Relaxed structures from a DFT study of Cd on Si's site in ZrSiO4 (I41/amd)

They can include metastable forms and reference structures, such as a clean host or a free molecule. Learned potentials proposed many of the starting structures, and made any amorphous part.

A periodic cell (CdO64Si15Zr16, charge -2), relaxed in DD-RSH-CAM with forces of up to 0.18 eV/Å left:
96
Lattice="6.6226 -6.6226 5.988 6.6226 6.6226 5.988 -6.6226 -6.6226 5.988" pbc="T T T"
O -1.211 -1.613 2.677
O 1.219 -1.602 2.667
Si 0.008 -1.637 3.729
Zr 3.301 1.656 3.856
O 3.317 -2.857 4.165
O 3.348 -0.451 4.17
O 0.011 -2.869 4.79
O 0.016 -0.474 4.853
Zr 0.007 -4.967 5.235
Si 3.321 -1.653 5.236
O -4.491 -4.974 5.624
O 4.499 -4.957 5.618
O -2.093 -4.966 5.683
O 2.104 -4.964 5.683
O 4.563 1.657 5.704
O 2.14 1.651 5.873
O 2.118 -1.656 6.306
O 4.523 -1.627 6.301
Zr 6.63 -1.672 6.617
Zr 6.628 4.993 6.623
Si -3.325 -4.966 6.744
Si 3.337 -4.966 6.743
O 6.641 -3.589 6.749
Zr 0.009 -1.666 6.701
O 6.597 -6.334 6.763
Si 3.391 1.654 6.826
O 0.006 -6.162 7.124
O 0.008 -3.767 7.127
O 6.629 0.45 7.175
O 6.629 2.863 7.172
O -3.35 -6.179 7.803
O 3.363 -6.184 7.795
O 3.372 -3.755 7.804
O -3.349 -3.749 7.797
O 3.418 0.435 7.88
O 3.409 2.873 7.881
Zr -3.327 -8.255 8.229
Zr 3.341 -8.256 8.229
Si 0.009 -4.966 8.222
Cd 6.641 -4.955 8.23
Zr 3.342 -1.678 8.232
Si 6.63 1.658 8.238
O -1.213 -8.18 8.58
O 1.224 -8.185 8.579
O -1.209 -1.74 8.582
O 1.227 -1.744 8.582
O 5.417 -1.704 8.658
O 7.847 -1.7 8.662
O -1.198 -4.967 9.286
O 1.214 -4.969 9.287
O 5.434 1.657 9.336
O 7.83 1.658 9.332
Si 0.006 -8.205 9.634
Si 0.01 -1.725 9.637
O 5.263 -4.994 9.697
O 8.007 -4.957 9.71
Si 6.63 -1.676 9.716
Zr 3.345 -4.968 9.837
Zr 3.332 1.654 9.762
Zr 9.93 1.657 9.76
O 3.309 -9.485 10.161
O 3.284 -7.078 10.152
O 3.289 -2.859 10.156
O 9.976 -2.857 10.155
O 3.316 -0.453 10.157
O 9.945 -0.45 10.161
O 0.005 -9.457 10.586
O 0.017 -0.479 10.6
O 0.008 -7.033 10.756
O 0.007 -2.9 10.754
O 6.625 -2.842 10.837
O 6.629 -0.443 10.776
Zr 0.004 -11.589 11.154
Si 3.315 -8.275 11.224
Zr 0.011 -4.962 11.224
Si 3.315 -1.659 11.224
Si 9.944 -1.659 11.224
Zr 6.631 -4.969 11.293
O 2.074 -4.968 11.693
O 4.495 -4.961 11.849
O 4.524 -8.274 12.288
O 2.117 -8.242 12.294
O 2.116 -1.683 12.294
O 4.521 -1.658 12.29
O 8.735 -1.663 12.287
O 11.142 -1.691 12.295
Zr 6.629 -1.641 12.685
Si 3.249 -4.965 12.81
O 6.628 -6.194 13.172
O 6.628 -3.735 13.175
O 3.233 -6.183 13.866
O 3.231 -3.747 13.865
Zr 3.299 -8.298 14.219
Si 6.632 -4.965 14.218
O 5.402 -4.969 15.263
O 7.862 -4.969 15.261

A periodic cell (CdO64Si15Zr16, charge -1, net moment 1 μB), relaxed in DD-RSH-CAM with forces of up to 0.19 eV/Å left:
96
Lattice="6.6226 -6.6226 5.988 6.6226 6.6226 5.988 -6.6226 -6.6226 5.988" pbc="T T T"
O -1.203 -1.61 2.661
O 1.219 -1.609 2.66
Si 0.008 -1.633 3.724
Zr 3.302 1.654 3.843
O 3.335 -2.859 4.18
O 3.346 -0.451 4.168
O 0.008 -2.857 4.794
O 0.008 -0.46 4.83
Si 3.337 -1.647 5.243
Zr 0.008 -4.961 5.255
O -4.507 -4.977 5.628
O 4.506 -4.993 5.608
O -2.098 -4.971 5.684
O 2.106 -4.969 5.685
O 4.572 1.656 5.704
O 2.15 1.643 5.836
O 2.127 -1.652 6.308
O 4.542 -1.592 6.313
O 6.561 -3.526 6.636
Zr 6.632 4.985 6.641
Si -3.328 -4.971 6.743
Si 3.342 -4.972 6.737
Zr 0.007 -1.67 6.684
Zr 6.631 -1.488 6.735
O 6.619 -6.311 6.755
Si 3.389 1.654 6.816
O 0.008 -6.181 7.147
O 0.007 -3.777 7.13
O 6.627 0.509 7.202
O 6.63 2.898 7.172
O -3.35 -6.179 7.81
O 3.369 -6.178 7.809
O -3.369 -3.748 7.793
O 3.386 -3.749 7.788
O 3.416 0.439 7.877
O 3.396 2.872 7.874
Zr -3.32 -8.26 8.238
Zr 3.339 -8.258 8.24
Si 0.012 -4.975 8.227
Cd 6.682 -4.928 8.179
Zr 3.327 -1.674 8.232
Si 6.629 1.724 8.264
O -1.204 -8.243 8.639
O 1.223 -8.235 8.63
O -1.209 -1.757 8.577
O 1.229 -1.756 8.576
O 5.436 -1.687 8.65
O 7.826 -1.691 8.65
O -1.191 -4.972 9.299
O 1.218 -4.969 9.296
O 5.43 1.693 9.344
O 7.83 1.69 9.342
O 5.295 -4.899 9.643
Si 0.01 -1.757 9.623
Si 0.014 -8.261 9.695
O 7.994 -4.918 9.669
Si 6.63 -1.657 9.742
Zr 3.365 -4.965 9.824
Zr 3.332 1.659 9.762
Zr 9.923 1.656 9.756
O 3.305 -9.482 10.168
O 3.293 -7.072 10.157
O 3.297 -2.854 10.155
O 9.97 -2.856 10.156
O 3.326 -0.452 10.158
O 9.934 -0.456 10.153
O 0.038 -9.556 10.646
O 0.008 -0.513 10.591
O 0.01 -7.077 10.805
O 0.01 -2.909 10.758
O 6.629 -0.424 10.786
O 6.634 -2.82 10.854
Zr 0.001 -11.716 11.082
Si 3.301 -8.27 11.231
Zr 0.014 -4.946 11.203
Si 3.322 -1.656 11.23
Si 9.941 -1.656 11.23
Zr 6.629 -4.959 11.27
O 2.07 -4.966 11.692
O 4.489 -4.98 11.815
O 4.51 -8.273 12.296
O 2.093 -8.231 12.303
O 2.112 -1.679 12.29
O 4.525 -1.654 12.309
O 8.738 -1.653 12.307
O 11.149 -1.682 12.291
Zr 6.631 -1.649 12.719
Si 3.254 -4.969 12.801
O 6.631 -6.214 13.145
O 6.633 -3.749 13.165
O 3.227 -6.186 13.861
O 3.248 -3.75 13.86
Zr 3.316 -8.298 14.22
Si 6.632 -4.991 14.188
O 5.404 -5.008 15.239
O 7.859 -5.014 15.238

A periodic cell (CdO64Si15Zr16), relaxed in DD-RSH-CAM with forces of up to 0.20 eV/Å left:
96
Lattice="6.6226 -6.6226 5.988 6.6226 6.6226 5.988 -6.6226 -6.6226 5.988" pbc="T T T"
O 1.193 -1.614 2.647
O -1.219 -1.611 2.686
Si 0.004 -1.64 3.744
Zr 3.258 1.664 3.754
O 3.314 -2.85 4.153
O 3.298 -0.437 4.174
O 0.001 -2.877 4.795
O 0.075 -0.491 4.88
Zr -0.008 -4.965 5.233
Si 3.325 -1.652 5.237
O -4.483 -5.05 5.591
O 4.509 -4.938 5.631
O -2.098 -4.974 5.675
O 2.095 -4.95 5.683
O 2.119 1.632 5.742
O 4.528 1.66 5.668
O 2.138 -1.702 6.337
O 4.545 -1.64 6.299
Si -3.335 -4.978 6.727
Si 3.324 -4.989 6.728
Zr 0.009 -1.676 6.717
Zr 6.651 -1.559 6.664
Zr 6.606 5.012 6.721
O 6.929 -3.624 6.758
Si 3.346 1.643 6.769
O 6.492 -6.179 6.911
O -0.02 -6.176 7.135
O -0.016 -3.766 7.135
O 6.606 0.478 7.172
O 6.606 2.887 7.166
O -3.357 -6.167 7.824
O 3.296 -6.195 7.802
O -3.363 -3.755 7.787
O 3.46 -3.806 7.841
O 3.371 0.424 7.83
O 3.34 2.852 7.837
Zr -3.334 -8.265 8.232
Zr 3.309 -8.289 8.228
Si -0.044 -4.971 8.212
Cd 6.25 -4.603 8.23
Zr 3.319 -1.669 8.228
Si 6.62 1.69 8.246
O -1.226 -8.219 8.618
O 1.203 -8.235 8.609
O 5.455 -1.819 8.618
O -1.202 -1.692 8.622
O 1.225 -1.723 8.629
O 7.845 -1.647 8.657
O -1.239 -4.955 9.293
O 1.169 -4.958 9.286
O 5.415 1.663 9.323
O 7.825 1.665 9.323
O 7.828 -4.852 9.548
Si -0.008 -8.231 9.676
O 5.272 -5.277 9.705
Si 0.006 -1.696 9.691
Si 6.638 -1.676 9.729
Zr 3.326 1.64 9.739
Zr 9.923 1.663 9.741
Zr 3.204 -5.003 9.791
O 3.25 -7.087 10.147
O 9.948 -2.861 10.141
O 3.352 -0.491 10.121
O 3.303 -9.498 10.159
O 3.287 -2.897 10.159
O 9.943 -0.444 10.162
O -0.02 -9.466 10.689
O 0.019 -0.469 10.719
O 0.004 -7.035 10.777
O -0.01 -2.879 10.793
O 6.592 -2.861 10.827
O 6.595 -0.448 10.777
Zr 0.021 -11.618 11.13
Si 3.312 -8.284 11.224
Zr -0.045 -4.93 11.226
Si 3.301 -1.678 11.222
Si 9.933 -1.661 11.223
Zr 6.648 -4.997 11.319
O 2.064 -4.979 11.666
O 4.499 -4.954 11.761
O 4.525 -8.276 12.289
O 2.113 -8.224 12.299
O 4.498 -1.667 12.306
O 8.716 -1.669 12.284
O 11.133 -1.679 12.305
O 2.087 -1.648 12.287
Zr 6.609 -1.653 12.705
Si 3.259 -4.967 12.768
O 6.637 -6.197 13.172
O 6.627 -3.752 13.167
O 3.263 -6.176 13.837
O 3.244 -3.749 13.827
Zr 3.314 -8.28 14.218
Si 6.623 -4.972 14.219
O 5.401 -4.975 15.269
O 7.846 -4.985 15.267

A periodic cell (CdO64Si15Zr16, net moment 2 μB), relaxed in DD-RSH-CAM with forces of up to 0.18 eV/Å left:
96
Lattice="6.6226 -6.6226 5.988 6.6226 6.6226 5.988 -6.6226 -6.6226 5.988" pbc="T T T"
O 1.195 -1.613 2.64
O -1.215 -1.654 2.675
Si 0.004 -1.652 3.736
Zr 3.361 1.647 3.779
O 3.325 -2.86 4.171
O 3.301 -0.445 4.171
O 0.009 -2.882 4.796
O 0.084 -0.493 4.863
Zr -0.003 -4.97 5.235
Si 3.322 -1.659 5.243
O -4.481 -5.059 5.608
O -2.092 -4.983 5.675
O 2.126 -4.962 5.673
O 4.567 -4.987 5.708
O 2.107 1.648 5.688
O 4.526 1.653 5.667
O 2.129 -1.69 6.336
O 4.54 -1.643 6.297
Zr 6.669 -1.613 6.578
Si -3.322 -4.978 6.735
O 6.936 -3.563 6.716
Zr 0.017 -1.676 6.735
Si 3.308 1.648 6.748
Zr 6.624 4.911 6.692
Si 3.326 -5.003 6.755
O 6.559 -6.194 7.033
O 0.01 -6.165 7.123
O 0.012 -3.762 7.142
O 6.613 0.46 7.153
O 6.617 2.864 7.178
O -3.361 -6.169 7.831
O 3.305 -6.215 7.808
O -3.321 -3.759 7.795
O 3.426 -3.79 7.83
O 3.332 0.429 7.813
O 3.333 2.855 7.822
Zr -3.322 -8.274 8.23
Zr 3.311 -8.283 8.227
Si 0.004 -4.97 8.215
Cd 5.932 -4.28 8.231
Zr 3.316 -1.667 8.229
Si 6.619 1.645 8.244
O -1.23 -8.163 8.569
O 1.203 -8.207 8.565
O 5.439 -1.777 8.629
O -1.206 -1.684 8.636
O 1.22 -1.684 8.646
O 7.863 -1.657 8.651
O -1.215 -4.968 9.281
O 1.189 -4.964 9.306
O 5.411 1.636 9.317
O 7.814 1.639 9.336
O 7.843 -4.911 9.427
Si -0.012 -8.192 9.616
O 5.211 -5.286 9.743
Si 0 -1.66 9.711
Si 6.651 -1.677 9.705
Zr 3.325 1.632 9.723
Zr 9.928 1.648 9.769
Zr 3.262 -5.021 9.881
O 9.951 -2.882 10.143
O 3.339 -0.48 10.123
O 3.308 -9.521 10.161
O 3.248 -7.115 10.152
O 3.292 -2.891 10.162
O 9.959 -0.459 10.172
O -0.038 -9.436 10.584
O 0.011 -7.019 10.739
O -0.004 -2.878 10.792
O 6.636 -2.917 10.752
O 0.001 -0.458 10.77
O 6.61 -0.477 10.787
Zr 0.06 -11.508 11.138
Si 3.332 -8.306 11.224
Zr -0.024 -4.95 11.223
Si 3.307 -1.673 11.216
Si 9.947 -1.676 11.224
Zr 6.533 -5.034 11.309
O 2.045 -4.984 11.708
O 4.462 -4.937 11.863
O 4.547 -8.282 12.287
O 2.141 -8.221 12.295
O 2.094 -1.652 12.289
O 4.508 -1.676 12.289
O 8.73 -1.687 12.275
O 11.154 -1.679 12.303
Zr 6.624 -1.656 12.679
Si 3.218 -4.962 12.831
O 6.609 -6.188 13.173
O 6.603 -3.741 13.155
O 3.233 -6.176 13.882
O 3.189 -3.745 13.877
Zr 3.309 -8.285 14.219
Si 6.603 -4.954 14.217
O 5.39 -4.954 15.279
O 7.837 -4.959 15.262

A periodic cell (CdO64Si15Zr16), relaxed in HSE06 with forces of up to 0.14 eV/Å left:
96
Lattice="6.6226 -6.6226 5.988 6.6226 6.6226 5.988 -6.6226 -6.6226 5.988" pbc="T T T"
O 1.201 -1.603 2.638
O -1.224 -1.654 2.681
Si 0.004 -1.648 3.737
Zr 3.346 1.645 3.765
O 3.329 -2.869 4.17
O 3.298 -0.441 4.172
O 0.012 -2.889 4.794
O 0.103 -0.484 4.866
Zr -0.006 -4.968 5.236
Si 3.323 -1.662 5.245
O -4.489 -5.078 5.605
O -2.085 -4.987 5.677
O 2.115 -4.959 5.67
O 4.575 -4.993 5.712
O 2.092 1.648 5.678
O 4.527 1.655 5.662
O 2.123 -1.696 6.34
O 4.549 -1.647 6.301
Zr 6.676 -1.617 6.584
Si -3.326 -4.978 6.734
O 6.978 -3.574 6.747
Zr 0.017 -1.678 6.731
Si 3.303 1.649 6.741
Zr 6.626 4.925 6.706
Si 3.32 -5.005 6.754
O 0.011 -6.176 7.124
O 6.547 -6.183 7.054
O 0.011 -3.756 7.143
O 6.609 0.451 7.155
O 6.617 2.873 7.175
O -3.371 -6.175 7.833
O 3.292 -6.222 7.809
O 3.415 -3.784 7.831
O -3.32 -3.75 7.79
O 3.33 0.424 7.809
O 3.325 2.859 7.818
Zr -3.325 -8.272 8.229
Zr 3.313 -8.288 8.233
Si 0.001 -4.972 8.216
Cd 5.892 -4.241 8.229
Zr 3.312 -1.663 8.229
Si 6.621 1.648 8.242
O -1.238 -8.165 8.576
O 1.21 -8.216 8.57
O 5.432 -1.767 8.628
O -1.211 -1.677 8.64
O 1.224 -1.682 8.65
O 7.871 -1.644 8.651
O -1.224 -4.969 9.284
O 1.197 -4.96 9.304
O 5.405 1.638 9.316
O 7.824 1.638 9.335
O 7.832 -4.9 9.406
Si -0.012 -8.197 9.624
O 5.223 -5.328 9.712
Si 0 -1.654 9.719
Si 6.654 -1.671 9.705
Zr 3.327 1.632 9.727
Zr 9.93 1.649 9.766
Zr 3.266 -5.028 9.875
O 3.241 -7.114 10.149
O 9.946 -2.888 10.142
O 3.345 -0.474 10.119
O 3.306 -9.534 10.163
O 3.296 -2.9 10.158
O 9.961 -0.449 10.171
O -0.042 -9.447 10.599
O 0.011 -7.015 10.744
O 6.641 -2.926 10.747
O -0.006 -2.878 10.797
O 6.608 -0.466 10.789
O 0.001 -0.443 10.78
Zr 0.063 -11.512 11.157
Si 3.335 -8.309 11.223
Zr -0.025 -4.949 11.224
Si 3.311 -1.675 11.214
Si 9.946 -1.675 11.223
Zr 6.538 -5.037 11.292
O 2.041 -4.985 11.702
O 4.473 -4.933 11.848
O 4.56 -8.28 12.284
O 2.14 -8.214 12.298
O 4.518 -1.68 12.289
O 8.721 -1.689 12.276
O 11.159 -1.674 12.305
O 2.09 -1.649 12.286
Zr 6.623 -1.658 12.681
Si 3.222 -4.962 12.823
O 6.615 -6.198 13.172
O 6.607 -3.736 13.153
O 3.242 -6.184 13.877
O 3.191 -3.735 13.871
Zr 3.314 -8.287 14.214
Si 6.605 -4.956 14.217
O 5.385 -4.958 15.282
O 7.846 -4.966 15.263

A periodic cell (CdO64Si15Zr16, charge -1, net moment 1 μB), relaxed in HSE06 with forces of up to 0.13 eV/Å left:
96
Lattice="6.6226 -6.6226 5.988 6.6226 6.6226 5.988 -6.6226 -6.6226 5.988" pbc="T T T"
O -1.21 -1.61 2.659
O 1.226 -1.605 2.66
Si 0.008 -1.628 3.724
Zr 3.307 1.656 3.838
O 3.335 -2.867 4.178
O 3.347 -0.445 4.166
O 0.008 -2.862 4.793
O 0.007 -0.447 4.831
Si 3.336 -1.648 5.243
Zr 0.005 -4.96 5.255
O -4.516 -4.978 5.627
O 4.514 -4.994 5.605
O -2.091 -4.97 5.687
O 2.099 -4.97 5.685
O 4.579 1.655 5.703
O 2.139 1.642 5.836
O 2.118 -1.651 6.308
O 4.548 -1.595 6.314
O 6.563 -3.537 6.628
Zr 6.631 4.98 6.649
Si -3.332 -4.971 6.744
Si 3.345 -4.972 6.737
Zr 0.007 -1.67 6.687
Zr 6.632 -1.515 6.745
O 6.611 -6.308 6.773
Si 3.388 1.653 6.815
O 0.008 -6.187 7.147
O 0.008 -3.768 7.131
O 6.63 0.496 7.204
O 6.633 2.903 7.173
O -3.351 -6.186 7.813
O 3.368 -6.184 7.81
O -3.367 -3.743 7.799
O 3.385 -3.742 7.789
O 3.417 0.43 7.876
O 3.397 2.88 7.872
Zr -3.321 -8.261 8.237
Zr 3.34 -8.259 8.241
Si 0.013 -4.973 8.227
Cd 6.68 -4.895 8.164
Zr 3.326 -1.674 8.233
Si 6.63 1.721 8.264
O -1.213 -8.238 8.637
O 1.231 -8.232 8.631
O -1.216 -1.758 8.582
O 1.234 -1.757 8.582
O 5.427 -1.689 8.654
O 7.833 -1.696 8.653
O -1.198 -4.973 9.3
O 1.226 -4.97 9.296
O 5.422 1.691 9.345
O 7.838 1.689 9.344
O 5.295 -4.891 9.625
Si 0.009 -1.757 9.631
Si 0.011 -8.25 9.692
O 7.994 -4.901 9.659
Si 6.63 -1.661 9.745
Zr 3.357 -4.965 9.812
Zr 3.33 1.657 9.763
Zr 9.926 1.655 9.752
O 3.303 -9.49 10.167
O 3.294 -7.065 10.156
O 3.294 -2.862 10.154
O 9.973 -2.862 10.157
O 3.325 -0.444 10.158
O 9.932 -0.448 10.152
O 0.035 -9.568 10.627
O 0.008 -0.504 10.602
O 0.009 -7.072 10.812
O 0.009 -2.917 10.765
O 6.631 -0.419 10.788
O 6.633 -2.832 10.859
Zr 0 -11.706 11.088
Si 3.302 -8.271 11.231
Zr 0.017 -4.954 11.211
Si 3.321 -1.657 11.23
Si 9.94 -1.655 11.23
Zr 6.633 -4.958 11.266
O 2.069 -4.968 11.686
O 4.507 -4.982 11.806
O 4.519 -8.274 12.297
O 2.087 -8.235 12.303
O 2.105 -1.681 12.292
O 4.532 -1.654 12.309
O 8.73 -1.652 12.309
O 11.155 -1.683 12.293
Zr 6.63 -1.649 12.719
Si 3.26 -4.97 12.793
O 6.629 -6.219 13.146
O 6.632 -3.742 13.167
O 3.228 -6.194 13.854
O 3.25 -3.743 13.853
Zr 3.316 -8.297 14.22
Si 6.632 -4.99 14.191
O 5.395 -5.007 15.237
O 7.868 -5.012 15.239

A periodic cell (CdO64Si15Zr16, charge -2), relaxed in HSE06 with forces of up to 0.11 eV/Å left:
96
Lattice="6.6226 -6.6226 5.988 6.6226 6.6226 5.988 -6.6226 -6.6226 5.988" pbc="T T T"
O -1.217 -1.611 2.673
O 1.226 -1.604 2.666
Si 0.007 -1.635 3.728
Zr 3.302 1.656 3.843
O 3.319 -2.865 4.167
O 3.351 -0.445 4.167
O 0.01 -2.875 4.788
O 0.013 -0.464 4.853
Zr 0.008 -4.966 5.236
Si 3.321 -1.653 5.236
O -4.499 -4.973 5.624
O 4.509 -4.96 5.619
O -2.085 -4.967 5.684
O 2.098 -4.965 5.685
O 4.568 1.657 5.7
O 2.129 1.653 5.866
O 2.109 -1.654 6.305
O 4.529 -1.623 6.305
Zr 6.63 -1.672 6.63
Zr 6.629 4.992 6.632
Si -3.325 -4.967 6.745
Si 3.339 -4.967 6.744
Zr 0.009 -1.669 6.701
O 6.607 -6.335 6.775
O 6.636 -3.591 6.766
Si 3.389 1.655 6.821
O 0.007 -6.171 7.125
O 0.007 -3.76 7.127
O 6.629 0.442 7.174
O 6.629 2.872 7.173
O -3.351 -6.186 7.806
O 3.364 -6.19 7.799
O -3.351 -3.743 7.8
O 3.369 -3.748 7.806
O 3.413 0.429 7.876
O 3.408 2.881 7.877
Zr -3.326 -8.256 8.23
Zr 3.339 -8.258 8.229
Si 0.009 -4.966 8.222
Cd 6.643 -4.953 8.23
Zr 3.34 -1.677 8.231
Si 6.63 1.658 8.238
O -1.22 -8.184 8.584
O 1.232 -8.187 8.583
O -1.217 -1.741 8.586
O 1.235 -1.745 8.585
O 5.41 -1.704 8.655
O 7.853 -1.702 8.659
O -1.206 -4.966 9.286
O 1.223 -4.968 9.287
O 5.425 1.658 9.335
O 7.836 1.656 9.333
Si 0.007 -8.208 9.639
Si 0.01 -1.724 9.641
O 5.262 -4.985 9.686
O 8.005 -4.962 9.693
Si 6.63 -1.676 9.715
Zr 3.343 -4.967 9.828
Zr 3.332 1.655 9.76
Zr 9.928 1.657 9.759
O 3.311 -9.491 10.16
O 3.283 -7.07 10.152
O 3.287 -2.865 10.154
O 9.978 -2.864 10.152
O 3.316 -0.444 10.156
O 9.946 -0.442 10.159
O 0.005 -9.468 10.594
O 0.015 -0.467 10.602
O 0.008 -7.029 10.76
O 0.007 -2.904 10.759
O 6.625 -2.85 10.837
O 6.629 -0.436 10.776
Zr 0.005 -11.59 11.158
Si 3.316 -8.275 11.224
Zr 0.009 -4.965 11.224
Si 3.316 -1.658 11.224
Si 9.944 -1.658 11.224
Zr 6.63 -4.968 11.29
O 2.07 -4.967 11.688
O 4.507 -4.961 11.846
O 4.532 -8.273 12.289
O 2.111 -8.24 12.296
O 2.109 -1.685 12.294
O 4.53 -1.658 12.292
O 8.728 -1.662 12.288
O 11.149 -1.692 12.295
Zr 6.629 -1.642 12.687
Si 3.25 -4.965 12.807
O 6.629 -6.205 13.175
O 6.629 -3.726 13.177
O 3.232 -6.191 13.863
O 3.23 -3.739 13.863
Zr 3.299 -8.297 14.219
Si 6.63 -4.966 14.218
O 5.391 -4.968 15.261
O 7.87 -4.968 15.259

A periodic cell (CdO64Si15Zr16, charge -1, net moment 1 μB), relaxed in DD-RSH-CAM with forces of up to 0.10 eV/Å left:
96
Lattice="6.6226 -6.6226 5.988 6.6226 6.6226 5.988 -6.6226 -6.6226 5.988" pbc="T T T"
O -1.202 -1.606 2.658
O 1.219 -1.606 2.655
Si 0.009 -1.632 3.721
Zr 3.294 1.662 3.844
O 3.33 -2.856 4.178
O 3.344 -0.447 4.168
O 0.01 -2.854 4.792
O 0.011 -0.451 4.821
Si 3.337 -1.645 5.241
Zr 0.009 -4.963 5.252
O -4.5 -4.981 5.62
O 4.517 -4.974 5.616
O -2.095 -4.971 5.684
O 2.112 -4.969 5.683
O 4.571 1.658 5.705
O 2.15 1.648 5.84
O 2.128 -1.647 6.306
O 4.544 -1.604 6.311
Zr 6.631 4.957 6.626
O 6.623 -6.339 6.716
Si -3.328 -4.969 6.742
Si 3.345 -4.968 6.739
O 6.634 -3.549 6.689
Zr 0.008 -1.668 6.681
Zr 6.632 -1.504 6.725
Si 3.39 1.656 6.818
O 0.009 -6.182 7.147
O 0.009 -3.778 7.125
O 6.629 0.496 7.199
O 6.631 2.886 7.172
O -3.358 -6.176 7.811
O 3.376 -6.177 7.807
O -3.363 -3.744 7.79
O 3.378 -3.746 7.791
O 3.415 0.438 7.876
O 3.399 2.874 7.877
Zr -3.319 -8.26 8.239
Zr 3.338 -8.258 8.239
Cd 6.629 -5.052 8.194
Si 0.008 -4.973 8.224
Zr 3.329 -1.675 8.232
Si 6.631 1.711 8.263
O -1.204 -8.25 8.642
O 1.221 -8.248 8.638
O -1.209 -1.761 8.569
O 1.229 -1.761 8.57
O 5.437 -1.687 8.649
O 7.83 -1.682 8.652
O -1.195 -4.969 9.296
O 1.212 -4.968 9.295
O 5.431 1.688 9.343
O 7.832 1.687 9.341
Si 0.009 -1.759 9.615
Si 0.009 -8.269 9.703
O 5.278 -4.873 9.663
O 7.987 -4.88 9.664
Si 6.632 -1.655 9.739
Zr 3.348 -4.959 9.828
Zr 3.336 1.659 9.76
Zr 9.926 1.659 9.757
O 3.308 -9.48 10.168
O 3.294 -7.069 10.153
O 3.294 -2.852 10.157
O 9.968 -2.851 10.155
O 3.327 -0.45 10.157
O 9.94 -0.448 10.158
O 0.009 -0.508 10.57
O 0.014 -9.532 10.696
O 0.009 -7.069 10.8
O 0.009 -2.911 10.752
O 6.629 -0.422 10.786
O 6.634 -2.814 10.858
Zr 0.008 -11.712 11.08
Si 3.305 -8.266 11.229
Zr 0.008 -4.953 11.201
Si 3.322 -1.653 11.23
Si 9.941 -1.653 11.229
Zr 6.633 -4.946 11.275
O 2.067 -4.966 11.693
O 4.49 -4.979 11.821
O 4.514 -8.267 12.292
O 2.099 -8.223 12.301
O 2.111 -1.681 12.288
O 11.15 -1.687 12.289
O 4.524 -1.649 12.312
O 8.739 -1.649 12.31
Zr 6.631 -1.647 12.72
Si 3.252 -4.967 12.802
O 6.631 -6.209 13.146
O 6.631 -3.748 13.163
O 3.228 -6.182 13.863
O 3.243 -3.748 13.86
Zr 3.313 -8.295 14.219
Si 6.631 -4.987 14.189
O 5.407 -4.998 15.242
O 7.856 -5 15.24

A periodic cell (CdO64Si15Zr16, charge -2), relaxed in DD-RSH-CAM with forces of up to 0.18 eV/Å left:
96
Lattice="6.6226 -6.6226 5.988 6.6226 6.6226 5.988 -6.6226 -6.6226 5.988" pbc="T T T"
O -1.209 -1.617 2.672
O 1.221 -1.604 2.673
Si 0.005 -1.64 3.73
Zr 3.309 1.651 3.865
O 3.317 -2.861 4.169
O 3.358 -0.455 4.168
O 0.009 -2.874 4.788
O -0.001 -0.486 4.862
Zr 0.007 -4.967 5.237
Si 3.32 -1.654 5.236
O -4.495 -4.967 5.633
O 4.487 -4.974 5.609
O -2.096 -4.962 5.681
O 2.1 -4.966 5.683
O 4.567 1.655 5.708
O 2.147 1.667 5.877
O 2.113 -1.656 6.303
O 4.519 -1.616 6.304
Zr 6.625 -1.665 6.606
Zr 6.627 5.013 6.632
Si -3.323 -4.969 6.748
Si 3.334 -4.969 6.742
O 6.566 -3.579 6.734
Zr 0.006 -1.67 6.706
O 6.598 -6.319 6.783
Si 3.396 1.658 6.831
O 0.004 -6.164 7.123
O 0.007 -3.767 7.128
O 6.631 0.451 7.174
O 6.631 2.866 7.174
O -3.342 -6.188 7.798
O 3.358 -6.183 7.8
O -3.36 -3.755 7.806
O 3.37 -3.752 7.798
O 3.413 0.437 7.882
O 3.418 2.876 7.885
Zr -3.323 -8.256 8.228
Zr 3.34 -8.256 8.23
Si 0.01 -4.967 8.222
Cd 6.71 -4.886 8.23
Zr 3.341 -1.675 8.232
Si 6.629 1.659 8.238
O -1.211 -8.184 8.578
O 1.227 -8.177 8.574
O -1.212 -1.738 8.588
O 1.225 -1.737 8.586
O 5.409 -1.694 8.663
O 7.842 -1.711 8.653
O -1.197 -4.965 9.287
O 1.217 -4.966 9.286
O 5.433 1.654 9.337
O 7.829 1.656 9.332
Si 0.01 -8.201 9.629
Si 0.008 -1.721 9.642
O 5.278 -4.995 9.678
O 8.018 -5.029 9.725
Si 6.628 -1.674 9.713
Zr 3.365 -4.969 9.827
Zr 3.327 1.656 9.761
Zr 9.927 1.655 9.754
O 3.31 -9.484 10.161
O 3.29 -7.077 10.154
O 3.29 -2.86 10.153
O 9.973 -2.862 10.156
O 3.312 -0.451 10.162
O 9.936 -0.456 10.154
O 0.02 -9.45 10.582
O 0.01 -0.477 10.612
O 0.006 -7.029 10.752
O 0.007 -2.896 10.757
O 6.632 -2.846 10.828
O 6.634 -0.447 10.779
Zr -0.007 -11.587 11.158
Si 3.314 -8.277 11.224
Zr 0.019 -4.955 11.225
Si 3.313 -1.661 11.224
Si 9.943 -1.66 11.223
Zr 6.632 -4.981 11.292
O 2.078 -4.968 11.691
O 4.496 -4.966 11.837
O 4.518 -8.284 12.294
O 2.112 -8.245 12.292
O 2.114 -1.683 12.296
O 4.523 -1.663 12.286
O 8.735 -1.663 12.287
O 11.142 -1.684 12.293
Zr 6.629 -1.646 12.687
Si 3.253 -4.966 12.806
O 6.628 -6.195 13.173
O 6.627 -3.736 13.174
O 3.235 -6.186 13.861
O 3.238 -3.748 13.862
Zr 3.298 -8.299 14.218
Si 6.632 -4.965 14.218
O 5.402 -4.969 15.263
O 7.86 -4.97 15.262
